wurtzite indium arsenide was studied in SevenNet-l3i5 (machine-learned potential), where its elastic stiffness coefficient c44 equals 19.69 GPa, its Poisson's ratio (Hill) equals 0.312, its empirical Vickers hardness estimate equals 3.238 GPa, its polycrystalline longitudinal elastic wave velocity vl equals 3.838 km/s, its aggregate shear-wave velocity VS equals 2.006 km/s and its ΘD (elastic) equals 216.1 K. When InAs (F-43m) is measured, the Poisson's ratio is 0.282 (isotropic average of measured elastic constants), the longitudinal speed of sound is 4.28 km/s and the transverse speed of sound is 2.35 km/s. When InAs (sphalerite, F-43m) is measured, the Vickers hardness is 3.3 GPa. When InAs (zincblende, F-43m) is measured, the Debye temperature is 251 K (0 K, from elastic constants).
Within hybrid DFT (HSE06), rhombohedral sodium yttrium iron oxide (NaY2FeO6) [R-3] is found to have a largest atomic spin magnetic moment of 2.689 μB.
Within PW91, trigonal ordered Hg0.5Zn0.5S [P3m1] is found to have a lowest zone-center optical phonon frequency (negative if imaginary) of 35.06 cm-1.
cubic cesium potassium ruthenium fluoride (CsKRuF6) [F-43m] was studied in PW91, where its largest atomic spin magnetic moment equals 1.508 μB.
Within MACE-MPA-0+D3(BJ) (machine-learned potential), anti-Ruddlesden-Popper OSb2Sr4 [I4/mmm] is found to have an elastic stiffness coefficient c44 of 22.85 GPa, a Poisson's ratio (Hill) of 0.232, a polycrystalline longitudinal elastic wave velocity vl of 4.132 km/s, an aggregate shear-wave velocity VS of 2.440 km/s and a ΘD (elastic) of 259.6 K.
trigonal Cd2EuPSb [P3m1] was studied in DFT (PBEsol), where its ρ equals 6.993 g/cm³, its average nearest-neighbor distance equals 2.790 angstrom, its lattice constant a equals 4.490 angstrom, its lattice parameter c equals 7.201 angstrom and its mean Eu-site bond distance (CN = 12) equals 3.411 angstrom.
CdMg4S3Se2 [R3m] was studied in DFT (PBEsol), where its formation energy from the elements equals -1.17 eV per atom.
Within DFT (PBE), LuNbO4 [P-4m2] is found to have a hole effective mass (harmonic mean over directions) of 1.540 mₑ.
orthorhombic AgH2KO2 [Pma2] was studied in LAK, where its computed direct band gap equals 1.898 eV.
Within DFT (r2SCAN), monoclinic Al6N5Sb [Cm] is found to have a formation energy from the elements of -1.13 eV per atom.
Within DFT (PBEsol), rhombohedral CdS3SeZn3 [R3m] (+1% biaxial strain in the (0001) plane) is found to have a lattice constant a of 7.934 angstrom, a lattice parameter c of 9.502 angstrom, a ρ of 4.652 g/cm³, an average nearest-neighbor distance of 2.384 angstrom, a minimum first-shell distance around Cd of 2.515 angstrom and a longest Cd–X distance (X = first-shell neighbor) of 2.578 angstrom.
cubic rubidium cadmium chloride (on the lattice of CsCdCl3) was studied in r2SCAN0, where its computed direct band gap equals 4.825 eV.
monoclinic gallium(III) sulfide was studied in DFT (PBE), where its computed band gap equals 1.56 eV. Experiment gives Ga2S3 (Cc) a band gap of 2.8 eV.
Within DFT (PBEsol), rhombohedral Al2CTe [R3m] is found to have an atomic volume of 18.9 Å3/atom.
cubic CuO (cupric oxide) [Fm-3m] was studied in DFT (PBEsol), where its ρ equals 7.248 g/cm³, its average nearest-neighbor distance equals 2.089 angstrom, its lattice constant a equals 4.177 angstrom and its mean Cu-site bond distance (CN = 6) equals 2.089 angstrom. When CuO (monoclinic, C2/c) is measured, the density is 6.4 g/cm³ (298 K).
PtPd3SiGe3 [Pm] (-1% biaxial strain in the (001) plane) was studied in DFT (PBE), where its lattice constant a equals 5.732 angstrom, its length of lattice vector b equals 3.567 angstrom, its lattice parameter c equals 6.315 angstrom, its ρ equals 9.778 g/cm³, its average nearest-neighbor distance equals 2.493 angstrom and its minimum first-shell distance around Ge equals 2.518 angstrom.